tetragonal NaTi2SbO6 in P4mm, no. 99 by r2SCAN meta-GGA -> average volume per atom 13 Å^3/atom
NaLiS in P4/nmm by r2SCAN+rVV10 -> average volume per atom 17 Å^3/atom
AgPS in I-4 by r2SCAN+rVV10 -> average volume per atom 23 Å^3/atom
rhombohedral V3MoO6 in R3, no. 146 by r2SCAN+U -> average volume per atom 11 Å^3/atom
chalcopyrite BeSiAs2 in I-42d, no. 122 by r2SCAN meta-GGA -> average volume per atom 19 Å^3/atom
tetragonal GaAlSb2 in I-42d, no. 122 by r2SCAN meta-GGA -> average volume per atom 29 Å^3/atom
tetragonal Er2TeO6 in P42/mnm, no. 136 by HSE06 hybrid DFT -> average volume per atom 13 Å^3/atom
monoclinic Na2MnSnO4 in P2/m, no. 10 by r2SCAN+U -> average volume per atom 12 Å^3/atom
ZrS in P4/nmm by r2SCAN meta-GGA -> average volume per atom 18 Å^3/atom; vs experimental value: volume = 19.88 Å³/atom (diffraction)
Sr2Zn3O5 in Immm by r2SCAN meta-GGA -> average volume per atom 13 Å^3/atom
K3AuSn4 in Pmmn by r2SCAN meta-GGA -> average volume per atom 37 Å^3/atom
trigonal Cs2RbAs2Cl9 in P-3m1, no. 164 by r2SCAN+rVV10 -> average volume per atom 29 Å^3/atom
C6H14O4N4S in C2/c by r2SCAN+rVV10 -> average volume per atom 8 Å^3/atom
orthorhombic YAl2N3 in Cmc21, no. 36 by r2SCAN meta-GGA -> average volume per atom 12 Å^3/atom
monoclinic Nb2OF8 in P2/c, no. 13 by r2SCAN meta-GGA -> average volume per atom 16 Å^3/atom
rock salt LaP in Fm-3m, no. 225 by r2SCAN meta-GGA -> average volume per atom 28 Å^3/atom; vs experimental value: volume = 27.34 Å³/atom (diffraction)